Q: What does DFT-r2SCAN give for SnGeN2 in Ima2 (+3% biaxial strain in the (010) plane)?
A: The calculated band gap E_g is 1.0 eV.

Task: estimate the GLLB-SC result for HfZrTi2O8 in Pm (strained +4.5% in shear between [100] and [010]).
Answer: calculated band gap E_g 5.9 eV

Task: estimate the DFT-PBEsol result for Zr3VB4 in Pm (same cell size and shape as Ti3VB4).
Answer: calculated band gap E_g 0.0 eV

Q: What does HSE06@PBE give for GeSiN2O in Cm (uniaxial strain ∥ [010]: +3%)?
A: The calculated band gap E_g is 4.7 eV.

Q: What does LDA+SOC give for TaZrCN in P3m1 (-1.2% uniaxial strain along [1-100])?
A: The calculated band gap E_g is 0.0 eV.

Q: What does DFT-r2SCAN give for Cs2Al2SO3 in R-3m?
A: The calculated band gap E_g is 4.1 eV.

Q: What does PBE+D3 give for Cu6SnSb in Pmm2 (uniaxial strain ∥ [001]: +3%)?
A: The calculated band gap E_g is 0.0 eV.

As measured, CuAlS2 (chalcopyrite, I-42d) has a band gap of 3.5 eV.
Q: What does DFT (LDA) give for CuAlS2 in R3m?
A: The calculated band gap E_g is 0.0 eV.

In experiments on unstrained BeO (P63mc), the band gap is 10.6 eV.
Task: estimate the GW (G₀W₀@LDA) result for wurtzite BeO in P63mc (+0.8% uniaxial strain along [0001]).
Answer: calculated band gap E_g 10.6 eV

Task: estimate the DFT-PBEsol result for 2H-CuInO2 in P63/mmc (+1.6% biaxial strain in the (11-20) plane).
Answer: calculated band gap E_g 0.2 eV

Q: What does HSE06@PBE give for Ga4Br7 in R-3m?
A: The calculated band gap E_g is 2.9 eV.

Task: estimate the revPBE result for W6PtCo in Pm-3 (same cell size and shape as W6PtAl).
Answer: calculated band gap E_g 0.0 eV

Q: What does HSE06@PBE give for Tl3BiSe3 in R3m?
A: The calculated band gap E_g is 1.4 eV.

Q: What does DFT-PBE give for NaAlSiO4 in P6_3?
A: The calculated band gap E_g is 4.0 eV.

Task: estimate the rev-vdW-DF2 result for a two-dimensional crystal of MgAl2S4.
Answer: calculated band gap E_g 2.1 eV

As measured, unstrained Cu2FeSnS4 (I-42m) has an optical gap of 1.33 eV (powder, solvothermal spheres 0.4-0.6 um, approximate value).
Task: estimate the DFT-PBEsol result for Cu2FeSnS4 in Fmm2 ((001) plane strained biaxially by +3%).
Answer: calculated band gap E_g 0.0 eV

Experimentally, ZnSe (F-43m) has a band gap of 2.7 eV (bulk).
Task: estimate the r2SCAN+rVV10 result for ZnSe in P4/nmm.
Answer: calculated band gap E_g 2.0 eV

Q: What does DFT-PBEsol give for CdCuO2 in P-4m2?
A: The calculated band gap E_g is 0.0 eV.

Experimentally, Si (P63/mmc) has a band gap of 1.2 eV (4-layer polytype, optical transmission).
Q: What does PBE0 give for hexagonal diamond Si?
A: The calculated band gap E_g is 1.6 eV.

Measurements on K2Au4CdS4 (orthorhombic) find a band gap of 2.79 eV.
Task: estimate the HSE06@PBE result for K2Au4CdS4 in Ibam.
Answer: calculated band gap E_g 2.9 eV

Task: estimate the WC result for GaSc2As3 in Cmcm (under 6 GPa).
Answer: calculated band gap E_g 0.0 eV

As measured, unstrained PbS (Fm-3m) has a band gap of 0.41 eV (powder, diffuse reflectance).
Task: estimate the DFT-PBE result for galena (PbS) ((001) plane strained biaxially by +1.5%).
Answer: calculated band gap E_g 0.6 eV

Experimentally, unstrained CsF (rocksalt, Fm-3m) has a band gap of 9.9 eV.
Task: estimate the GW (G₀W₀@PBEsol) result for rock salt CsF in Fm-3m ((001) plane strained biaxially by +1.5%).
Answer: calculated band gap E_g 8.2 eV

Task: estimate the DFT-PBEsol result for Zr3GeO8 in Pmmm (same cell size and shape as Zr3NbO8).
Answer: calculated band gap E_g 1.0 eV

Task: estimate the DFT-r2SCAN result for Zn2GaIn3O8 in R-3m.
Answer: calculated band gap E_g 2.0 eV

Q: What does HSEsol give for W3MoTe8 in P-6m2?
A: The calculated band gap E_g is 1.2 eV.

Task: estimate the DFT-PBE result for GeIn2S2Te2 in Imm2.
Answer: calculated band gap E_g 0.0 eV

Task: estimate the DFT-HSE06 result for SnSi3O8 in Imm2.
Answer: calculated band gap E_g 5.3 eV

In the lab, GaP (phase not stated) at ambient pressure shows a band gap of 2.3 eV (indirect, approximate).
Q: What does revTPSS give for GaP in P6_3/mmc (under 1.5 GPa)?
A: The calculated band gap E_g is 0.3 eV.

Q: What does GW (G₀W₀@PBE) give for SnSiO4 in I41md?
A: The calculated band gap E_g is 4.7 eV.

Experimentally, GaAlO3 (alloy, R-3c) has a band gap of 6.45 eV (film, XPS energy-loss onset).
Task: estimate the DFT-PBEsol result for GaAlO3 in R3c ((0001) plane strained biaxially by +1%).
Answer: calculated band gap E_g 4.0 eV

Q: What does revPBE give for NaSnN in P63mc?
A: The calculated band gap E_g is 0.9 eV.